Simulation summary

Calculations on GeSi3 (space group P-4m2) (+2.4% biaxial strain in the (100) plane) with WC (remark: doubtful: the gap is so narrow that the bands may be crossed or inverted) yield a calculated smallest direct gap of 0.318 eV. Calculations on Bi2FeAlO6 (space group R3) with DFT-PBEsol (remark: not the ground state) yield a V/N of 11.7 Å³/atom. Calculations on 2H-molybdenum ditelluride (+2% (0001) biaxial strain, out-of-plane dimension fixed) with HSE06@PBE yield a calculated electronic band gap of 1.03 eV. As measured, unstrained MoTe2 (2H, P63/mmc) has a band gap of 1.0 eV. With DFT-PBE, we obtain for a two-dimensional (2D) nanosheet of indium monosulfide (uniaxial ΔL/L_0 = +0.75% along the in-plane direction orthogonal to a shortest lattice vector) a calculated electronic band gap of 1.62 eV. With DFT-PBEsol, we obtain for CdInAlO4 (space group R3m) (+2% uniaxial strain along [11-20]) (remark: doubtful: the differences between the cells may be largely numerical noise or rounding) an effective mass of electrons of 0.22 m_0. With DFT (LDA), we obtain for Co5Pt2Cu (space group P3m1) a D(E) averaged from about 0.2 eV below to about 0.2 eV above E_F of 0.869 states/eV per atom, a degree of spin polarisation around E_F of -56.54 % and a max. atomic spin moment m_s of 1.768 Bohr magnetons. Calculations on a two-dimensional (2D) nanosheet of SnSb2Te4 (under an in-plane biaxial strain of +1.5%) with HSE06@PBE yield a calculated smallest direct gap of 1.003 eV. Calculations on a two-dimensional (2D) nanosheet of tungsten telluride (uniaxial strain ε_xx = -1.5%, x ∥ shortest lattice vector) with DFT-PBEsol yield a mean nearest-neighbour (NN) spacing of 2.706 Å, a height difference Δz between the highest and lowest atoms of 3.645 Å, a smallest first-neighbour distance of tungsten of 2.706 Å, a longest W–neighbour distance in the first coordination sphere of 2.716 Å and an in-plane strain perpendicular to the loading direction of 0.213 %. Calculations on LaLuAl2O6 (space group P-3m1) (biaxial ε_∥ = +0.75%, (11-20) plane) with DFT-PBE yield an effective mass of electrons of 0.38 m_0. With DFT-PBEsol, we obtain for Ti7IrSi8 (space group Pm) (biaxial ε_∥ = +1%, (001) plane) a longest Ti–neighbour distance in the first coordination sphere of 2.732 Å and an ε_zz (z normal to the (001) plane) of -0.998 %. Calculations on BiSb3Te6 (space group Cm) (+2.4% biaxial strain in the (100) plane) with PBE+D3(BJ) yield a lattice parameter a of 19.61 Å, a b of 4.403 Å, a cell parameter along the c axis of 7.636 Å, a volumetric mass density of 6.804 g/cm^3, a mean nearest-neighbour (NN) spacing of 3.057 Å and a smallest first-neighbour distance of bismuth of 3.092 Å. With PBE0, we obtain for GaY3N4 (space group P-43m) a calculated electronic band gap of 2.23 eV. Calculations on Pr2Co12P7 (space group P-6) with DFT-PBE (remark: 4f levels left out) yield a calculated E_CBM − E_VBM over the mesh k-points only (may exceed the true E_g, taken as 0 if below 0.1 eV) of 0.00 eV. Calculations on ScCu3In2O6 (space group C2/m) (+2.4% (001) biaxial strain, out-of-plane dimension fixed) with DFT-PBEsol yield a calculated smallest direct gap of 1.064 eV. Calculations on zinc-blende SiGe (space group F-43m) with optB88-vdW yield a calculated electronic band gap of 0.72 eV. In the lab, Si0.5Ge0.5 (alloy, amorphous) shows an optical gap of 1.43 eV (film, hydrogenated a-Si,Ge:H, about 50 at.% Ge, magnetron sputtered, Tauc plot). Calculations on ZnSn5O6 (space group Cm) with MACE-MPA-0 (machine-learned potential) yield a formation enthalpy of -1.38 eV per atom. Calculations on Ca2HfPbO6 (space group P4/mmm) with DFT-PBEsol yield an effective mass of electrons of 0.23 m_0. Calculations on a two-dimensional (2D) nanosheet of NiClI with DFT-PBEsol yield a max. atomic spin moment m_s of 1.317 Bohr magnetons. With DFT-PBEsol, we obtain for In2GaAlO6 (space group R3) (remark: without LO-TO splitting) a top zone-centre optical mode of 646 cm^-1. Calculations on HfScW2Mo2 (space group Imm2) with LAK yield a D(E) averaged from about 0.2 eV below to about 0.2 eV above E_F of 0.644 states/eV per atom. With GFN1-xTB (tight binding), we obtain for tungsten disulphide (space group P63/mmc) (biaxial ε_∥ = +4.5%, (0001) plane) a strain-induced change in total energy of 47.21 meV/atom and an average in-plane stress (tensile positive) of 9.211 GPa. With DFT (LDA), we obtain for CaHfCo5Ni5 (space group Cmm2) a D(E) averaged from about 0.4 eV below to about 0.4 eV above E_F of 1.261 states/eV per atom, a degree of spin polarisation around E_F of -48.83 % and a max. atomic spin moment m_s of 1.453 Bohr magnetons. Calculations on IrHf2NbO8 (space group Cmm2) (+2.4% axial strain in the [100] direction) with DFT (LDA) (remark: doubtful) yield an effective mass of electrons of 0.60 m_0. With MACE-MPA-0 (machine-learned potential), we obtain for MnCoNi6 (space group R-3m) (remark: without LO-TO splitting) a top zone-centre optical mode of 237 cm^-1.